Task: estimate the r2SCAN+SOC result for Ca₂Pd₄As₃Sb (space group P-4m2).
Answer: formation energy -0.8 eV/atom

Q: What does MS0 give for Ti₂P (space group Pnma)?
A: The formation energy is -1.1 eV/atom.

Task: estimate the mBEEF result for Co2PtAl3 (space group P4/mmm).
Answer: formation energy -0.8 eV/atom

Q: What does revTPSS give for Ge₂CdBr₆ (space group P-31m) (remark: doubtful: it includes the strain energy of another functional's geometry)?
A: The formation energy is -0.7 eV/atom.

Q: What does PBEsol give for Cu₂Ge₃ (space group P6₃/mmc)?
A: The formation energy is 0.1 eV/atom.

Task: estimate the MACE-MPA-0 (machine-learned potential) result for ScAl₂Ga₂N₅ (space group C2).
Answer: formation energy -1.1 eV/atom

Q: What does HSE06 give for HfTiMo₂O₁₀ (space group P-1)?
A: The formation energy is -2.5 eV/atom.

Task: estimate the PET-OMat-S (machine-learned potential) result for SrNiPtSn₂ (space group P4/nmm).
Answer: formation energy -0.6 eV/atom

Task: estimate the PBEsol+D3(BJ) result for BeSiN₂ (space group Pca2₁) (remark: doubtful: it includes the strain energy of another functional's geometry).
Answer: formation energy -1.3 eV/atom

Q: What does PBEsol give for Hf5Ga3 (space group P4/mmm)?
A: The formation energy is -0.4 eV/atom.
In the lab, Hf5Ga3 (P63/mcm) shows a formation enthalpy of -360 kJ/mol (give or take 0.022, by direct synthesis calorimetry).

Task: estimate the TPSS result for Hf₃TaSiGe (space group Aem2) (remark: doubtful: it includes the strain energy of another functional's geometry).
Answer: formation energy -0.7 eV/atom

Q: What does r2SCAN+rVV10 give for NbW2Se6 (space group Cm)?
A: The formation energy is -0.7 eV/atom.

Task: estimate the r2SCAN result for Mn6FeGaN2 (space group Fm-3m) (remark: doubtful).
Answer: formation energy -0.3 eV/atom

Task: estimate the PBEsol result for NbMnC (space group P-62m).
Answer: formation energy -0.3 eV/atom

Task: estimate the r2SCAN result for CaFeN3 (space group Cmcm) (remark: doubtful).
Answer: formation energy -0.4 eV/atom

Task: estimate the HSE06 result for Hf₄Pd₂AgAu₅ (space group I4mm) (I4mm order with 40% unlike pairs) (remark: doubtful: it includes the strain energy of another functional's geometry).
Answer: formation energy -0.7 eV/atom

Task: estimate the PBEsol result for Hf₃Co₂Ni₃ (space group P-62m).
Answer: formation energy -0.4 eV/atom

Task: estimate the LDA result for TaCo₄Al₃ (space group P4/mmm).
Answer: formation energy -0.6 eV/atom

Task: estimate the r2SCAN+SOC result for La₄GeAsTe₂ (space group P2/m) (remark: doubtful: it includes the strain energy of another functional's geometry).
Answer: formation energy -1.7 eV/atom

Q: What does LDA give for CdGaSbSe (space group R3m) (remark: doubtful: it includes the strain energy of another functional's geometry)?
A: The formation energy is -0.3 eV/atom.

Q: What does PBEsol give for Ga₅PAs₂Sb₂ (space group I-4m2)?
A: The formation energy is -0.2 eV/atom.

Q: What does r2SCAN give for Co₄Pt₃ (space group Imm2) (remark: doubtful: it includes the strain energy of another functional's geometry)?
A: The formation energy is -0.1 eV/atom.

Q: What does PBEsol give for Pb4Si7C (space group Pm)?
A: The formation energy is 0.4 eV/atom.

Task: estimate the PBEsol result for BaAgSb (space group P-6m2).
Answer: formation energy -0.8 eV/atom